With PBE, we obtain for RuSi2 in Fm-3m, no. 225 a V/N of 15.3 Å3/atom. With SevenNet-0 (machine-learned potential), we obtain for ilmenite TiFeO3 (uniaxially strained by -1% along [0001]) a strain energy of 0.400 meV per atom and a tension-positive uniaxial stress of -1.187 GPa. Calculations on HfW2VN2 in P4mm, no. 99 with LDA yield a V/N of 11.7 Å3/atom. When GaAs0.5Sb0.5 (alloy, F-43m) is measured, the band gap is 0.81 eV. With PBEsol+SOC, we obtain for CuAu-ordered GaAs0.5Sb0.5 a calculated band gap Eg of 0.00 eV. Measurements on H4CoO2Cl2 (C2/m) find an ordered moment of 3.3 μB (single crystal, for Co, neutron diffraction). With PBE+U, we obtain for H4CoO2Cl2 in Immm, no. 71 a largest local magnetic moment (spin contribution) of 2.648 μ_B. Calculations on YPb2TaO6 in P4/mmm with PET-OMat-S (machine-learned potential) yield a V/N of 15.0 Å3/atom. Calculations on FeSi in Fm-3m with PBE (remark: not the ground state) yield a density of states N(E) averaged over approximately EF ± 0.2 eV of 1.414 states/eV per atom, an average Fermi velocity of 2.600 10⁵ m/s, a near-EF spin polarization of -62.65 % and a largest local magnetic moment (spin contribution) of 1.282 μ_B. Calculations on ordered Sn0.1Si0.9 in R3m, no. 160 with GFN1-xTB (tight binding) (remark: without LO-TO splitting) yield a maximum zone-center phonon frequency (no LO-TO splitting) of 467 cm^-1. Calculations on Pb2HfNbO6 in P4/mmm, no. 123 (+1.5% (001) biaxial strain) with LDA yield a density of states N(E) averaged over approximately EF ± 0.2 eV of 0.376 states/eV per atom. With HSE06@PBE, we obtain for ordered InP0.8As0.2 in I-4, no. 82 a calculated band gap Eg of 0.88 eV. Calculations on a 2D sheet of Bi2Sb4Se3Te6 (+2% in-plane biaxial strain) with PBE yield a mean nearest-neighbour distance of 3.021 Å, a thickness between the outermost atoms of 7.093 Å, a shortest bond length from Se to its first coordination sphere of 3.062 Å and a longest center-to-vertex distance in the Se coordination polyhedron of 3.121 Å. Calculations on Na5MnO5 in C2/c, no. 15 (FM ordering) with PBEsol yield a magnetic moment of 0.18 μB/atom. When BePd (Pm-3m) is measured, the volume is 11.13 Å³/atom (diffraction). With PBEsol, we obtain for B2 BePd in Pm-3m, no. 221 a V/N of 11.0 Å3/atom. With PBEsol, we obtain for ErNi4Ag in F-43m, no. 216 (-1% (001) biaxial strain) a mass per unit volume of 10.62 g/cm^3, a mean nearest-neighbour distance of 2.531 Å, a shortest bond length from Ag to its first coordination sphere of 2.816 Å, a longest center-to-vertex distance in the Ag coordination polyhedron of 2.959 Å and a strain perpendicular to the (001) plane of 1.122 %. When unstrained Sr2BN2Br (trigonal) is measured, the density is 3.77 g/cm³ (X-ray density). When unstrained Sr2BN2Br (R-3m) is measured, a = 4.117 Å (powder X-ray diffraction). Calculations on Sr2BN2Br in R-3m, no. 166 (-1% (0001) biaxial strain) with PBEsol yield an a-axis length of 4.045 Å, a lattice constant c of 26.66 Å, a mass per unit volume of 3.878 g/cm^3, a mean nearest-neighbour distance of 2.042 Å, a shortest bond length from Br to its first coordination sphere of 3.248 Å and a longest center-to-vertex distance in the Br coordination polyhedron of 3.248 Å. In experiments on NaAgO (I4/mmm), the volume is 17.43 Å³/atom (diffraction). With LAK, we obtain for NaAgO in I4/mmm a V/N of 17.7 Å3/atom. Experiment gives ZrSSe (P-3m1) a band gap of 1.46 eV (single crystal, n-type, approximate). With HSE06@PBE, we obtain for ZrSSe in P3m1, no. 156 a calculated band gap Eg of 1.28 eV. With HSE06@PBE, we obtain for MgZnSn2O6 in R3 (+3% biaxial strain in the (11-20) plane) a calculated smallest valence-to-conduction band gap at the same k-point of 3.355 eV. In the lab, Cu2SrO2 (I41/amd) shows an optical gap of 3.3 eV (tetragonal, direct, approximate). Calculations on Cu2SrO2 in I41/amd, no. 141 with PBE yield a calculated band gap Eg of 1.76 eV. Calculations on alpha-Si3N4 (uniaxially strained by +0.8% along [11-20]) with PBE yield a strain energy of 0.560 meV per atom and a tension-positive uniaxial stress of 2.477 GPa. With PBEsol, we obtain for FePtNi6 in Pmm2 an a-axis length of 4.078 Å, a unit cell dimension b of 5.034 Å, a lattice constant c of 4.347 Å, a mass per unit volume of 11.22 g/cm^3, a mean nearest-neighbour distance of 2.471 Å and a shortest bond length from Ni to its first coordination sphere of 2.448 Å. With optB88-vdW, we obtain for MnNi in Amm2, no. 38 (uniaxially strained by +2% along [010]) a magnetic moment of 0.00 μB/atom. With PET-OMAD-S (machine-learned potential), we obtain for Sc2YAlN4 in P4/mmm, no. 123 a V/N of 11.5 Å3/atom. Calculations on Zr3SiO8 in P-43m, no. 215 (uniaxially strained by +2.4% along [110]) with PBEsol yield a calculated smallest valence-to-conduction band gap at the same k-point of 3.800 eV.